Calculated properties

Compound & Symmetry & Case & Theory & Remark & Result & experiment \\
\hline
antiperovskite Fe3ZnC & - & - & HISS & - & average DOS within approximately ±0.4 eV of the Fermi level 0.277 states/eV per atom; degree of spin polarisation around E_F -57.65 %; largest local magnetic moment (spin contribution) 2.984 μ_B & - \\
Si11C & P3m1, #156 & - & r²SCAN & - & heat of formation 0.18 eV per atom & - \\
Ru3As7P5 & P1, #1 & - & HSE & - & crystal density 6.272 g/cm3; mean nearest-neighbour distance 2.301 Å; lattice parameter a 4.890 Å; unit-cell parameter b 7.456 Å; c 7.809 Å; mean P–neighbor distance (4 nearest neighbors) 2.338 Å & - \\
Pd2Tl3 & P-3m1, #164 & - & optB88-vdW & - & average DOS within approximately ±0.2 eV of the Fermi level 0.309 states/eV per atom & - \\
Cd2SiGeP2Bi2 & C2, #5 & - & HSE & - & V/N 27.3 Å³ per atom & - \\
Rh2SnPb3 & Pn-3m & - & MACE-MPA-0 (machine-learned potential) & - & Voigt–Reuss–Hill shear modulus 22.22 GPa; isotropic Young's modulus in the Voigt–Reuss–Hill (VRH) scheme 59.86 GPa; highest Γ-point phonon frequency of the simulation cell 129.8 cm^-1; excess enthalpy over a mechanical mixture of Fm-3m RhSn2 and Fm-3m RhPb2 22.80 meV atom⁻¹; Poisson's ratio from the Hill-averaged bulk and shear moduli 0.347; longitudinal wave speed c_L in a polycrystal 2.968 km/s & - \\
ThN & Fm-3m, #225 & cell parameters taken from ScN & TASK & - & average DOS within approximately ±0.2 eV of the Fermi level 0.341 states/eV per atom; average Fermi velocity 10.81 10⁵ m/s & - \\
ScRh2Pt & P4/mmm, #123 & - & GGA-PBEsol & - & heat of formation -0.77 eV per atom & - \\
SrAuSb & P63/mmc & - & optB88-vdW & without LO-TO splitting & highest optical phonon frequency at Γ 144 cm^-1 & - \\
Ti4Mo4C3N & I4mm, #107 & - & vdW-DF-cx & doubtful: it includes the strain energy of another functional's geometry & heat of formation -0.82 eV per atom & - \\
NaLi3B2F10 & C2/m, #12 & - & HSE & - & calculated band-gap energy 9.75 eV & - \\
InSb & Cmcm, #63 & (010) plane strained biaxially by +3.6% & SevenNet-0 (machine-learned potential) & doubtful & V/N 31.7 Å³ per atom & unstrained InSb (F-43m): volume = 33.85 Å³/atom (diffraction) \\
Hf4AsGaN2 & P-6m2 & on the lattice of Hf4AuGaN2 & r2SCAN+SOC & - & calculated band-gap energy 0.00 eV & - \\
TaVNbRu & P4mm, #99 & - & GGA-PBEsol & - & heat of formation -0.20 eV per atom & - \\
Ra3CaO4 & Cmmm, #65 & - & r²SCAN & - & CBM effective mass 0.52 m_0 & - \\
PdCu4Sb & F-43m, #216 & P = 4 GPa & HSE & - & lowest zone-center optical phonon frequency (negative if imaginary) 40.40 cm^-1 & - \\
RbAlSiO4 & I-4 & - & GGA-PBEsol & doubtful: the cell is unstable against strain in DFT & elastic stiffness constant C11 128.7 GPa; elastic stiffness constant C12 4.14 GPa; elastic stiffness constant C13 40.27 GPa; elastic stiffness constant C33 97.60 GPa; elastic stiffness constant C44 -55.21 GPa & - \\
Cd3ZnSe4 & Amm2 & +2.4% shear strain between [010] and [100] & r²SCAN & without LO-TO splitting & highest optical phonon frequency at Γ 195 cm^-1 & - \\
ErFe2Si2 & I4/mmm, #139 & (001) plane strained biaxially by -1% & HSE & - & calculated band-gap energy 0.00 eV & - \\
LuNi2Si2 & I4/mmm, #139 & +2% [100] uniaxial strain & r²SCAN & without LO-TO splitting & highest optical phonon frequency at Γ 428 cm^-1 & - \\
Cd4ZnSe2Te3 & R3m, #160 & - & GGA-PBEsol & doubtful: the gap is so narrow that the bands may be inverted & CBM effective mass 0.04 m_0 & - \\
Na2LiRhCl6 & R3 & +1.6% uniaxial strain along [0001], other dimensions held & DD-r2SCANH & - & calculated band-gap energy 5.69 eV & - \\
BaScAu2Ga2 & P-3m1 & - & HISS & - & V/N 23.2 Å³ per atom & - \\
MgLaScIn & F-43m, #216 & - & AM05 & - & V/N 25.8 Å³ per atom & - \\
orthorhombic LaInO3 & Pnma & - & mBEEF & - & V/N 14.1 Å³ per atom & volume = 13.97 Å³/atom (295 K, diffraction) \\
Cd5SeTe4 & R3m, #160 & - & HSE & - & lowest zone-center optical phonon frequency (negative if imaginary) 22.43 cm^-1 & - \\
Fr2AsOF5 & I4mm & - & r²SCAN & - & ε(0) 5.3 & - \\
Y4ScAlN6 & C2/m & - & PET-OMat-S+D3(BJ) (machine-learned potential) & - & Voigt–Reuss–Hill shear modulus 110.8 GPa; isotropic Young's modulus in the Voigt–Reuss–Hill (VRH) scheme 273.4 GPa; highest Γ-point phonon frequency of the simulation cell 613.0 cm^-1; Poisson's ratio from the Hill-averaged bulk and shear moduli 0.233; longitudinal wave speed c_L in a polycrystal 7.649 km/s; aggregate shear-wave velocity V_S 4.511 km/s & - \\
CaSr3S4 & P4/mmm, #123 & - & DFT-LDA & - & elastic stiffness constant C13 19.99 GPa; elastic stiffness constant C33 141.2 GPa; elastic stiffness constant C44 28.23 GPa; Poisson's ratio from the Hill-averaged bulk and shear moduli 0.237; longitudinal wave speed c_L in a polycrystal 5.551 km/s; aggregate shear-wave velocity V_S 3.260 km/s & - \\
AsTe2 & C2/m & +1.5% shear strain between [001] and [010] & HSE & - & strain energy per atom -0.022 meV atom⁻¹; shear component of the stress tensor 0.057 GPa & - \\
Cd4S3Se & P-4m2, #115 & - & GGA-PBEsol & doubtful & one-third of the trace of the high-frequency dielectric tensor 6.849; orientationally averaged refractive index in the long-wavelength limit 2.617 & CdSe0.25S0.75 (alloy, P63mc): refractive index = 2.32 (film, transmission) \\
Pt2Ag3 & Immm, #71 & - & HSE & - & V/N 16.4 Å³ per atom & - \\